[DFT-LDA] NiAl₂ in Fm-3m, cubic: volume per atom = 14.5 Å³ per atom
[r²SCAN] NbNi₄ in I4/m, tetragonal: volume per atom = 11.8 Å³ per atom
[HISS] LaHgS₂ in Pmma, orthorhombic: volume per atom = 25.4 Å³ per atom
[DFT-LDA] 3R-niobium(IV) selenide in R3m, rhombohedral, under uniaxial strain of -1.5% in the [11-20] direction: volume per atom = 20.2 Å³ per atom [experiment: unstrained NbSe2 (R3m): volume 21.62 Å³/atom (diffraction)]
[r²SCAN] Zr₃V₃SiAs₂ in P-62m, hexagonal: volume per atom = 16.7 Å³ per atom
[r²SCAN] Rb₂AgAsF₆ in Fm-3m, cubic: volume per atom = 17.4 Å³ per atom
[DFT-LDA] BaPt₂In₂ in I4/mmm, tetragonal, at a pressure of 3 GPa: volume per atom = 22.5 Å³ per atom
[PET-OMAD-S (machine-learned potential)] Si₅Ge in P3m1, trigonal: volume per atom = 20.4 Å³ per atom